First-principles data

Experimentally, Sc3In (P63/mmc) has a volume of 23.13 Å³/atom (diffraction). According to revPBE, cubic Sc3In has a volume per atom of 24 Å³ per atom.
Experimentally, NaInSe2 (R-3m) at ambient pressure has a volume of 23.79 Å³/atom (diffraction). According to PBE+D3, rhombohedral NaInSe2 [R-3m] (at p = 4 GPa) has a volume per atom of 22 Å³ per atom.